Computed values

According to DFT-PBE, a nanosheet of Ga2SeS (remark: doubtful) has an ionisation energy of 5.86 eV.

At the PET-OMat-S (machine-learned potential) level, CO2 (P63/mmc, No. 194) shows a V/N of 10.6 Å^3/atom. As measured, CO2 (Pa-3) has a volume of 14.82 Å³/atom (150 K, diffraction).

At the DFT-PBE level, LiBaBiTeO6 (F-43m, No. 216) shows a density ρ of 7.326 g/cm^3, a ⟨d_NN⟩ of 2.138 angstrom, a unit cell dimension a of 8.057 angstrom and a mean distance between the bismuth site and the 12 closest atoms of 2.849 angstrom.

At the PET-OMAD-S+D3(BJ) (machine-learned potential) level, a nanosheet of Sb2S3 (-2% in-plane biaxial strain) shows a strain energy E_s of 5.021 meV atom⁻¹ and a mean in-plane 2D stress (positive = tensile) of -1.666 N/m.

According to DFT-PBEsol, Ba3AlAs3 (Cmce, No. 64) (+3% (001) biaxial strain) has a longest Al–neighbour distance in the first coordination sphere of 2.537 angstrom and a strain component in the direction normal to (001) of -1.533 %.

According to DFT-PBEsol, delafossite AgInO2 has a G_VRH of 31.65 GPa, a Hill-averaged Young's modulus of 87.49 GPa, a C11 of 170.5 GPa, a C12 of 73.06 GPa and a C13 of 90.65 GPa.

At the DFT (LDA) level, Sr2TiSnO6 (P4mm, No. 99) shows a V/N of 12.3 Å^3/atom.

At the DFT-PBEsol level, Li2AgAl (F-43m, No. 216) shows a density ρ of 4.092 g/cm^3, a ⟨d_NN⟩ of 2.696 angstrom, a unit cell dimension a of 6.227 angstrom and a mean distance between the aluminum site and the 8 closest atoms of 2.696 angstrom. Experimentally, Li2AgAl (F-43m) has a = 6.35 Å.

According to DFT-PBEsol, Ni2GeO4 (Fd-3m, No. 227) (+1.5% biaxial strain in (001), no Poisson relaxation) has a harmonic mean of the directional hole effective masses of 1.634 m_e, a maximum site-projected spin moment of 1.543 Bohr magnetons, a strain energy E_s of 5.859 meV atom⁻¹ and a mean in-plane stress (negative in compression) of 6.435 GPa. Experimentally, unstrained Ni2GeO4 (spinel, Fd-3m) has an ordered moment of 2.2 μB (for Ni, neutron diffraction).

At the LAK level, PdSnSb2 (R3m, No. 160) ([11-20]–[1-100] shear strain: +0.75%) shows a N(E) within ~0.2 eV of E_F of 0.367 states/eV per atom and a mean carrier speed at the Fermi energy of 7.511 10⁵ m/s.

At the DFT (LDA) level, vacancy-ordered double perovskite Cs2SnBr6 (Fm-3m, No. 225) (lattice fixed to that of Cs2SnCl6) shows a lowest zone-center optical phonon frequency (negative if imaginary) of 41.73 cm⁻¹.

At the PET-MAD-S 1.6 (machine-learned potential) level, a sheet of Zr2As2ClBr (remark: without LO-TO splitting) shows a highest-frequency Γ mode without LO–TO splitting of 273 cm⁻¹.

At the DFT (LDA) level, c-HfO2 (remark: doubtful: it includes the strain energy of another functional's geometry) shows a formation energy per atom of -3.93 eV per atom. In experiments on HfO2 (phase not stated), the formation enthalpy is -1113.7 kJ/mol.

According to PBE+D3(BJ), WVAs2Cl2 (P-6m2, No. 187) (at a pressure of 6 GPa) has a volume strain ε_V of -7.324 %.

At the DFT-PBE level, SnSi3O8 (Immm) (-2% biaxial strain in the (001) plane) shows a longest O–neighbour distance in the first coordination sphere of 2.017 angstrom and a strain component in the direction normal to (001) of 0.611 %.

At the SevenNet-0 (machine-learned potential) level, ZrTiS4 (P21, No. 4) shows a V/N of 19.0 Å^3/atom.